First-principles data

Compound, Symmetry, Method, Average volume per atom [Å³/atom], measured
pilsenite (Bi₄Te₃), -, r2SCAN+D4, 36.0, volume 34.22 Å³/atom (diffraction)
Mg₂InH₂, "I4/mmm, tetragonal", PBEsol, 14.1, -
Cu3TiTe4, P-43m, r2SCAN+rVV10, 25.0, -
Na₂NiSnO₄, "C2/m, monoclinic", r2SCAN+U, 11.2, -
KAgZnTe₂, "Pnma, orthorhombic", r2SCAN+rVV10, 28.4, -
Ga₅N₄, "P3m1, trigonal", r2SCAN, 12.4, -
Ru₄Si₃, "Pnma, orthorhombic", r2SCAN, 12.7, -
MgGaSiAs₃, "P222₁, orthorhombic", r2SCAN+rVV10, 22.9, -
Co6Ni9Ga, R-3m, r2SCAN, 10.8, -
BaSn₂Sb₂, "R-3m, rhombohedral", r2SCAN+rVV10, 34.0, -
ZrBr₂, "P6₃/mmc, hexagonal", r2SCAN, 26.2, -
trirutile Fe₂TeO₆, -, r2SCAN+U, 10.8, volume 10.71 Å³/atom (diffraction)
Ca₃HfAs₂F₄, "P-3m1, trigonal", r2SCAN, 17.2, -
GaVO4, Cmcm, r2SCAN+U, 11.5, -
Sc₃Ta₅B₁₈, "R32, rhombohedral", r2SCAN, 9.5, -
As4S3, P63mc, r2SCAN+rVV10, 30.9, As4S3 (Pnma): volume 26.28 Å³/atom (diffraction)
ZrTi₃, "Pmmn, orthorhombic", r2SCAN, 18.9, -
ZnAl₅, "P6₃/mmc, hexagonal", PBEsol, 15.9, -
AgIrS2, R-3m, HSE06, 19.6, -
NaAsSe2, Cc, r2SCAN+rVV10, 25.8, "NaAsSe2 (Pc): volume 25.47 Å³/atom (100 K, diffraction)"
Ag₂BiNi₂V₂O₈(AsO₄), "C2/c, monoclinic", r2SCAN+U, 12.7, -
ScZrP2, P63/mmc, r2SCAN, 18.6, -
Sr₂N, "R-3m, rhombohedral", optB86b-vdW, 28.8, -
NaZnInWN₄, "Pc, monoclinic", HSE06, 14.1, -